Within SOGGA, BaCaGe (space group Pnma) is found to have a calculated smallest valence-to-conduction band gap at the same k-point of 0.185 eV.

Within DFT-HSE06, monoclinic magnesium germanium nitride (MgGeN₂) (space group P2₁/c, no. 14) is found to have a calculated smallest valence-to-conduction band gap at the same k-point of 3.895 eV. When MgGeN2 (Pna21) is measured, the band gap is 4.28 eV (film, optical transmittance).

Within GW (G₀W₀@r²SCAN), alpha-cristobalite beryllium difluoride is found to have a calculated smallest valence-to-conduction band gap at the same k-point of 12.94 eV.

The (101̄0) surface of trigonal Cd2 Mg1 Se3 (space group P3̄m1, no. 164) (film thickness 6.8 Å) was studied in TASK, where its calculated smallest valence-to-conduction band gap at the same k-point equals 1.806 eV.

Within DFT (LDA), the (11-20) surface of MgCd3STe3 (space group P3m1) (6.7 Å film) is found to have a calculated smallest valence-to-conduction band gap at the same k-point of 1.815 eV.

A free-standing 2D crystal of monoclinic ordered HfSSe₀.₆Te₀.₄ (space group Cm, no. 8) (1 layer thick) was studied in HSE06+D3, where its calculated smallest valence-to-conduction band gap at the same k-point equals 0.831 eV.

Within MS2, the (10-10) surface of LiRhSe2 (space group P-3m1) (16.3 Å film) is found to have a calculated smallest valence-to-conduction band gap at the same k-point of 0.385 eV.

Within DFT-PBEsol, the (112̄0) surface of hexagonal lanthanum lutetium oxide (LaLuO₃) (space group P6₃/mmc, no. 194) (film thickness 3.8 Å) is found to have a calculated smallest valence-to-conduction band gap at the same k-point of 2.968 eV. Measurements on bulk LaLuO3 (perovskite, Pnma) find an optical gap of 5.6 eV.

Within HSE06+D3(BJ), Ga6Te3SeS2 (space group Cm) is found to have a calculated smallest valence-to-conduction band gap at the same k-point of 1.796 eV.

monoclinic Ba2 Li2 S5 Zr1 (space group C2/m, no. 12) was studied in HISS+SOC, where its calculated smallest valence-to-conduction band gap at the same k-point equals 2.650 eV and its hole eff. mass (directional harmonic avg.) equals 0.676 m₀.

tetragonal cadmium difluoride (CdF₂) (space group P4₂/mnm, no. 136) was studied in r²SCAN+SOC, where its calculated smallest valence-to-conduction band gap at the same k-point equals 3.554 eV. Measurements on CdF2 (Fm-3m) find a smallest direct gap of 8.4 eV.

The (100) surface of tetragonal Cs1 Hg1 Na1 Te2 (space group I4̄m2, no. 119) (film thickness 11.9 Å) was studied in HISS+SOC, where its calculated smallest valence-to-conduction band gap at the same k-point equals 1.361 eV.

monoclinic ordered Mg₀.₅Zn₀.₅Se₀.₇₅Te₀.₂₅ (space group Cm, no. 8) was studied in r²SCAN+D3(BJ), where its calculated smallest valence-to-conduction band gap at the same k-point equals 2.115 eV.

The (11-20) surface of Ba2NH (space group P-3m1) (7.7 Å film) was studied in DFT-PBEsol, where its calculated smallest valence-to-conduction band gap at the same k-point equals 0.550 eV.

Within HISS, the (11-20) surface of LiAgC2 (space group P-6m2) (9.4 Å film) is found to have a calculated smallest valence-to-conduction band gap at the same k-point of 3.215 eV.

The (110) surface of tetragonal As1 Ba1 Cu1 (space group I4₁md, no. 109) (film thickness 7.8 Å) was studied in HISS, where its calculated smallest valence-to-conduction band gap at the same k-point equals 1.277 eV.